Calculated properties

MgCd2Zn4Te7 [R3m, #160], -0.75% biaxial strain in the (0001) plane by PBEsol -> mean atomic volume 30 A^3/atom
vacancy-ordered double perovskite Rb2SeBr6 [Fm-3m, #225], at 8 GPa by PBEsol (remark: doubtful) -> orientationally averaged effective hole mass (harmonic average) 0.677 mₑ
ZrNbCN [Pmma], +1% biaxial strain in the (001) plane by r2SCAN -> density of states within about 0.2 eV of the Fermi energy 0.234 states/eV per atom, strain energy 4.451 meV/atom, avg. in-plane stress (+ = tension) 6.105 GPa
GaAlNBi [Pmn21] by SCAN -> density of states within about 0.2 eV of the Fermi energy 0.291 states/eV per atom
Ti3W3Al2C4 [P3m1, #156], -1.6% uniaxial strain along [0001] by WC -> density of states within about 0.4 eV of the Fermi energy 0.381 states/eV per atom
Lu2O3 (lutetium sesquioxide) [R-3c, #167] by HSE06 -> theoretical band gap 5.9 eV [lab value: Lu2O3 (Ia-3): band gap 5.5 eV]
Cs2SiH6 [Fm-3m], +2% uniaxial strain along [001], other dimensions held by M08-SO -> theoretical band gap 5.0 eV
FePtPd3Ir3 [Pmm2, #25], spins 120° spiral by PBEsol -> mean nearest-neighbour distance 2.670 Å
VMoNi8 [P4/m, #83], -1.6% uniaxial strain along [100] by vdW-DF-C09 -> density of states within about 0.2 eV of the Fermi energy 1.192 states/eV per atom
SnSb3 [Pmm2, #25] by MS-PBEl (remark: doubtful: it relaxed to a cell whose proportions differ from the given one's by over 8%) -> heat of formation 0.0 eV/atom
Pd3Co [P6_3/mmc, #194], +0.75% biaxial strain in the (0001) plane by r2SCAN -> density of states within about 0.2 eV of the Fermi energy 1.080 states/eV per atom, spin polarization near EF -76.08 %, largest atomic spin magnetic moment 2.283 μB [lab value: unstrained Pd3Co (alloy, Fm-3m): ordered moment 2 μB (for Co, neutron diffuse scattering)]
Ti2Nb5 [C2/m, #12] by MACE-MPA-0 (machine-learned potential) -> VRH shear modulus G 15.82 GPa, isotropic Young's modulus in the Voigt–Reuss–Hill (VRH) scheme 45.52 GPa, Poisson's ratio (Voigt–Reuss–Hill average) 0.438, longitudinal acoustic velocity (polycrystalline average) 4.426 km/s, speed of sound (shear waves, polycrystal) 1.466 km/s, Debye characteristic temperature from elastic data 189.3 K
C18H4Cl4N4S4 [P-1] by DD-r²SCANH (remark: doubtful: the k-mesh, or the interpolation on it, may be too coarse) -> theoretical smallest valence-to-conduction band gap at the same k-point 2.516 eV
CsNa2BiSe4 [I-42m, #121] by vdW-DF-cx (remark: without LO-TO splitting) -> highest phonon wavenumber at q = 0 (without LO–TO splitting) 209 cm⁻¹
ZnGa2GeN4 [I-42m] by PBEsol -> lattice constant a 4.519 Å, lattice constant c 8.876 Å, crystallographic density Dx 6.109 g/cm^3, mean nearest-neighbour distance 1.907 Å
NbRu5CoAl5 [I-4m2], at 12 GPa by r²SCAN+rVV10 -> mean atomic volume 13 A^3/atom
InF3 (indium trifluoride) [R-3c, #167], -1% biaxial strain in the (0001) plane by r2SCAN -> theoretical band gap 5.1 eV [lab value: unstrained InF3 (R-3c): band gap 8.2 eV]
Mg3Hg2SeTe4 [R3m, #160], +1% biaxial strain in the (0001) plane by HSE06 -> (0001) out-of-plane strain -0.767 %
Pd3Ag2Bi [Cmmm, #65] by OFR2 -> density of states within about 0.2 eV of the Fermi energy 0.372 states/eV per atom
Hf3TiO8 [R-3m], at 12 GPa by HSE06 -> volume change -3.883 %
V4TiC5 [R-3m, #166], +2% biaxial strain in the (0001) plane by r2SCAN -> lattice constant a 3.014 Å, lattice constant c 35.82 Å, crystallographic density Dx 5.510 g/cm^3, mean nearest-neighbour distance 2.099 Å, shortest C nearest-neighbour distance 2.077 Å, first-shell C bond distance (max.) 2.148 Å
Li3NbO4 [C2/m] by GW (G0W0@r²SCAN) -> theoretical band gap 4.3 eV
BeZn3S4 [P-43m, #215] by PET-MAD-S 1.6 (machine-learned potential) -> VRH shear modulus G 42.38 GPa, isotropic Young's modulus in the Voigt–Reuss–Hill (VRH) scheme 107.9 GPa, stiffness matrix element C11 115.4 GPa, stiffness matrix element C12 61.09 GPa, stiffness matrix element C44 57.15 GPa, Poisson's ratio (Voigt–Reuss–Hill average) 0.273
Sn2CoN2 [I4/mmm, #139] by r2SCAN (remark: doubtful) -> magnetic moment 0.5 μ_B/atom